DFT results

compound & space group & system & theory & computed min. direct gap [eV] & measured \\
\hline
rhombohedral ordered AlP0.4As0.6 & R3m & - & HSE & 2.954 & - \\
CdSb-type zinc monoantimonide(010) surface & - & 3.8 Å thick layer & GGA-PBEsol & 1.303 & - \\
In2O3 & C2/m & (100) surface, 5.8 Å film & r2SCAN+D3(BJ) & 1.244 & bulk In2O3 (Ia-3): optical gap = 3.7 eV (roughly, the onset of strong absorption, above a weak onset, at an unstated temperature) \\
InP (indium phosphide) & - & (110)-oriented slab, about 8 Å thick, with antimony in place of the outermost phosphorus & HSE06@PBE & 1.174 & - \\
hexagonal Al2CO (aluminum monoxycarbide) & P-6m2 & (11-20)-oriented surface, 6.9 Å thick layer & HSEsol & 3.540 & - \\
CaMg2Bi2 & - & (11-20) film, about 10 Å thick & HSE & 1.078 & - \\
trigonal ZrMo2O8 (zirconium molybdate) & P-3m1 & 2D form, thickness of 2 layers & DFT-LDA & 3.263 & - \\
orthorhombic TiWO4(100) surface & Imm2 & 8.0 Å thick layer & revPBE & 0.354 & - \\
rhombohedral ordered PbS0.8Te0.2(11-20) surface & R-3m & 4.3 Å thick layer & GGA-PBE & 1.677 & - \\
monoclinic ordered In0.5Ga0.5N(010) surface & Cm & 6.7 Å thick layer & PW91 & 1.042 & In0.5Ga0.5N (alloy, wurtzite, P63mc): band gap = 1.75 eV (film, 295 K, optical absorption) \\
rhombohedral ordered GaP0.6As0.4 & R3m & - & PBE0 & 2.393 & GaP0.6As0.4 (alloy, F-43m): smallest direct gap = 2.16 eV (polycrystal, 1e+17 carriers per cm³, 300 K, electroreflectance) \\
rhombohedral ordered HgSe0.5Te0.5(11-20) surface & R3m & 4.5 Å thick layer & GGA-PBE & 1.235 & - \\